crystal & space group & system & method & remark & average volume per atom [Å3/atom] & measured \\
\hline
B2 AuZn & Pm-3m & -3.6% biaxial strain in the (001) plane & PBEsol & - & 15.3 & unstrained AuZn (Pm-3m): volume = 16.23 Å³/atom (diffraction) \\
HfV3C4 & C2/m & - & r2SCAN & - & 9.8 & - \\
WMoS2Se2 & Pm & biaxially strained by -3% in the (001) plane & rev-vdW-DF2 & - & 18.4 & - \\
Hg7SeSTe5 & Cm & +0.75% biaxial strain in the (001) plane & SCAN & - & 32.4 & - \\
TaB & Fm-3m & - & RPBE & - & 12.3 & TaB (Cmcm): volume = 11.21 Å³/atom (diffraction) \\
Sr2HfTiO6 & Pmm2 & - & PBEsol & - & 13.0 & - \\
PbZrN2 & P3m1 & external pressure of 6 GPa & PBE+D3(BJ) & - & 17.7 & - \\
B1 MnO & - & - & rigid-ion Morse (force field) & not the ground state & 10.9 & volume = 10.97 Å³/atom (diffraction) \\
Ru4GeSi & P-6m2 & - & PBEsol & - & 13.4 & - \\
D022 NbPd3 & I4/mmm & - & LDA & - & 14.6 & volume = 14.90 Å³/atom (diffraction) \\
AlB2-type VB2 & P6/mmm & - & PBEsol & - & 7.7 & volume = 7.93 Å³/atom (295 K, diffraction) \\
CsRbPb2I6 & P4/mmm & external pressure of 4.5 GPa & PBEsol & - & 41.2 & - \\
InGa3O6 & R3 & -2.4% biaxial strain in the (0001) plane & PBEsol & - & 10.1 & - \\
TiVGe4 & F222 & +2% uniaxial strain along [010] & PBEsol & - & 15.1 & - \\
NiBi2O4 & P4_2/mbc & - & PBE+U & - & 16.5 & - \\
WP & P-6m2 & - & PBE & - & 14.6 & WP (Pnma): volume = 14.39 Å³/atom (diffraction) \\